Calculated properties

Calculations on Ti3Pd5 (P4/mmm) with MEAM (force field) yield a frequency of the lowest Γ-point optical mode (negative values denote imaginary frequencies) of 80.11 1/cm. With GW (G0W0@HSE06), we obtain for CsRbAgSb (Ama2, No. 40) a calculated bandgap of 2.2 eV. Calculations on CoC2N2S2 (C2/m, No. 12) (pressure: 0.5 GPa) with rVV10 (remark: doubtful) yield a cell volume per atom of 15 Å3/atom. Measurements on CoC2N2S2 (C2/m) at ambient pressure find a volume of 16.72 Å³/atom (300 K, diffraction). Calculations on CsRb5Au4I2 (C2, No. 5) with r2SCAN+D3(BJ)-ATM+SOC yield an E_f of -0.7 eV per atom. With optB86b-vdW, we obtain for YCo2Zn (R3m, No. 160) a total magnetic moment per atom of 0.5 μB/atom. Calculations on orthorhombic AgAlO2 ([001]–[010] shear strain: +1.2%) with r²SCAN yield a static relative permittivity of 9. With PET-OMat-S (machine-learned potential), we obtain for Ba2Zn2O2SeTe (P3m1) a C44 of 18.89 GPa, a ν_VRH of 0.298, a longitudinal wave speed cL in a polycrystal of 3.671 km/s, a transverse elastic wave velocity in the polycrystal of 1.970 km/s and a Debye characteristic temperature from elastic data of 222.8 K. With PET-OMat-S (machine-learned potential), we obtain for MnFe2Ni (I4/mmm, No. 139) a frequency of the lowest Γ-point optical mode (negative values denote imaginary frequencies) of 193.8 1/cm.